DFT results

With GAM, we obtain for BiIn₆Sb₂SeTe₂ [C2/m] a DOS within ~0.4 eV of E_F of 0.486 states/eV per atom.

With r2SCAN, we obtain for GeLi₂Te₃ [Imm2] a ΔH_f of -0.60 eV per atom.

With SG4, we obtain for CdHgSe₄Zn₂ [P-42m] an average electron effective mass of 0.04 m_e.

With DSH, we obtain for Al₃InP₂Sb₂ [Cm] a calculated E_gap of 1.39 eV.

Calculations on RbIF6 [R-3m] with PBEsol (remark: without LO-TO splitting) yield a highest-frequency Γ mode without LO–TO splitting of 560 cm-1.

With optB88-vdW, we obtain for HfRu₂Zr [P4/mmm] a DOS within ~0.2 eV of E_F of 0.291 states/eV per atom and a mean magnitude of the group velocity on the Fermi surface of 4.987 10⁵ m/s.

With TM, we obtain for Ir₂O₈RuV [Immm] a DOS within ~0.4 eV of E_F of 0.522 states/eV per atom, a spin polarisation in the vicinity of the Fermi level of 13.87 % and a highest spin moment of any atom of 0.888 μ_B.

With PBEsol, we obtain for ZrZnSn [P63/mmc] a DOS within ~0.2 eV of E_F of 0.796 states/eV per atom, a polarization-averaged intraband plasma energy of 4.233 eV, an in-plane Drude plasma frequency of 3.702 eV, a c-axis Drude plasma frequency of 5.134 eV, a ρ × λ (directional average) of 11.50 10⁻¹⁶ Ω m² and a bulk resistivity × MFP, basal plane of 15.31 10⁻¹⁶ Ω m².

Calculations on ScNbO4 [C2/m] (+0.8% biaxial strain in the (001) plane) with PBEsol yield a calculated E_g (direct) of 3.705 eV. Measurements on ScNbO4 (P2/c) find an optical gap of 4.8 eV (from a fit with excitons, not a Tauc plot, at room temperature, by diffuse reflectance, on a powder).

Calculations on AsCdIn₂P₃Si [Cm] with PET-OMAD-S (machine-learned potential) yield a cell volume per atom of 23.8 Å³/atom.

Calculations on Ca₂HfNbSb₄ [P2/m] with HSE06 yield a ΔH_f of -0.66 eV per atom.

Calculations on CaCsP [P4/nmm] with r2SCAN+D4 yield an average electron effective mass of 0.56 m_e.

With r2SCAN+rVV10, we obtain for Ba₃O₉Sc₄ [R-3] (+1.5% biaxial strain parallel to (11-20)) a cell volume per atom of 14.6 Å³/atom.

Calculations on BeO₄Zn₃ [I-42m] with PBEsol yield a softest optical mode frequency at q = 0 (negative if unstable) of 138.2 cm-1.

With HSE06, we obtain for BNi₂ [I4/mcm] (8 GPa) a softest optical mode frequency at q = 0 (negative if unstable) of 153.7 cm-1.

Calculations on In₂Te₅ [C2/m] (+2.25% uniaxial strain parallel to [010]) with LDA yield a cell volume per atom of 31.8 Å³/atom. In the lab, unstrained In2Te5 (C2/c) shows a volume of 35.19 Å³/atom (diffraction).

Calculations on CrIrRu₅Ti [Amm2] (4 GPa) with PET-OMat-S (machine-learned potential) (remark: without LO-TO splitting) yield a highest-frequency Γ mode without LO–TO splitting of 235 cm-1.

With LDA, we obtain for InGaP2 [Cmmm] (remark: doubtful: it includes the strain energy of another functional's geometry) a ΔH_mix relative to GaP (P42/mnm) and InP (P42/mnm) of 15.18 meV atom⁻¹.

Calculations on SiSn [Cm] (6 GPa) with BEEF-vdW yield a DOS within ~0.2 eV of E_F of 0.074 states/eV per atom.

With MACE-MPA-0 (machine-learned potential), we obtain for Sr2OIBr [Ima2] (-1.5% biaxial strain in the (100) plane) a cell volume per atom of 30.5 Å³/atom.

Calculations on HfO₄Pb₂ [P4₂/mbc] with N12 yield an average electron effective mass of 0.53 m_e.

With r2SCAN, we obtain for PbS [P2₁/m] (6 GPa) (remark: doubtful) a static dielectric constant of 28.6. When PbS (cubic, Fm-3m) at ambient pressure is measured, the static permittivity is 175.

With AM05, we obtain for Al8NP7 [P-4m2] a cell volume per atom of 19.1 Å³/atom.

With PBEsol, we obtain for PtRhTaZn [I-4m2] an elastic constant C13 of 195.9 GPa, an elastic constant C33 of 389.7 GPa, an elastic constant C44 of 98.08 GPa, a c-axis Drude plasma frequency of 3.877 eV, a ρ_0 × λ (∥ c) of 16.48 10⁻¹⁶ Ω m² and a Hill-averaged Poisson ratio of 0.345.

Calculations on MoRhV₂ [P4/mmm] with HSE06 (remark: without LO-TO splitting) yield a highest-frequency Γ mode without LO–TO splitting of 281 cm-1.

Calculations on Ni2Ge [P63/mmc] with HSE12+SOC yield a cell volume per atom of 11.4 Å³/atom.

With PBEsol, we obtain for KLaO₆Ti₂ [P4/mmm] (remark: without LO-TO splitting) a highest-frequency Γ mode without LO–TO splitting of 739 cm-1.

Calculations on PbZrO3 [R-3c] with MACE-MPA-0+D3(BJ) (machine-learned potential) yield a cell volume per atom of 14.4 Å³/atom. Experiment gives PbZrO3 (Pbam) a volume of 14.25 Å³/atom (300 K, diffraction).

Calculations on Sb₄Se₃ [R-3m] (+1% uniaxial strain parallel to [1-100]) with r2SCAN+D3(BJ) yield a cell volume per atom of 28.4 Å³/atom.

With r2SCAN+D3(BJ), we obtain for NaZnSb [F-43m] a calculated E_gap of 0.59 eV.

With SCAN, we obtain for Sn2Si [P-3m1] a DOS within ~0.2 eV of E_F of 0.132 states/eV per atom.

Calculations on InPSr [P3m1] with r2SCAN (remark: without LO-TO splitting) yield a highest-frequency Γ mode without LO–TO splitting of 237 cm-1.